Calculated properties

| crystal | symmetry | system | theory | volume [Å³/atom] | observed |
|---|---|---|---|---|---|
| hcp Re | P6$_{3}$/mmc, no. 194 | biaxially strained by -1.2% in the (0001) plane | r2SCAN | 14.4 | unstrained Re (P63/mmc): volume = 14.71 Å³/atom (diffraction) |